Crystal & Space group & Case & experiment & Theory & Remark & Result \\
\hline
Pd$_{4}$SiGe & Imma & - & - & PBEsol & - & atomic volume 14.7 A^3/atom \\
Au$_{2}$Ba$_{4}$AsP & P2/m & - & - & r2SCAN & - & ΔE$_{f}$ -1.07 eV per atom \\
RhBaSiGe$_{2}$ & Fmm2 & - & - & HSE06 & - & near-Fermi-level density of states (DOS, window half-width ≈ 0.4 eV) 0.349 states/eV per atom; alloy formation enthalpy from the I4mm parent compounds BaRhGe$_{3}$ and BaRhSi$_{3}$ 17.54 meV atom⁻¹ \\
Al$_{4}$PAs$_{2}$Sb & R3m & - & - & r2SCAN+D4 & - & atomic volume 23.6 A^3/atom \\
ScAu4In & Cmmm & on the lattice of YAu4In & - & HSE03 & - & near-Fermi-level density of states (DOS, window half-width ≈ 0.2 eV) 0.297 states/eV per atom \\
WHfO$_{4}$ & I4$_{1}$md & - & - & HSE12s & doubtful & calculated energy band gap 0.98 eV \\
monoclinic ordered AgAlS$_{0.5}$Te$_{0.5}$Se & C2, no. 5 & - & - & mBEEF & - & calculated minimum direct energy gap 1.990 eV \\
tetragonal CdO$_{2}$Sr & P4/mmm & - & - & HSE12s & doubtful & calculated energy band gap 0.33 eV \\
V$_{3}$Ge$_{2}$Sn & Imm2 & - & - & r2SCAN+SOC & doubtful & near-Fermi-level density of states (DOS, window half-width ≈ 0.2 eV) 0.651 states/eV per atom; maximum spin magnetic moment on a single atom 2.322 μ_B; maximum absolute m$_{orb}$ over all atomic sites 0.030 μ_B \\
InGaSb$_{2}$Te$_{6}$ & Imm2 & - & - & optB86b-vdW & doubtful: it includes the strain energy of another functional's geometry & ΔE$_{f}$ -0.10 eV per atom \\
Cr2Pt & Fd-3m & - & - & LDA (VWN) & - & near-Fermi-level density of states (DOS, window half-width ≈ 0.2 eV) 1.110 states/eV per atom \\
Nb$_{2}$BaO$_{6}$ & C2/m & - & Nb2BaO6 (C2221): band gap 3.77 eV (powder, diffuse reflectance) & LDA & - & calculated energy band gap 3.43 eV \\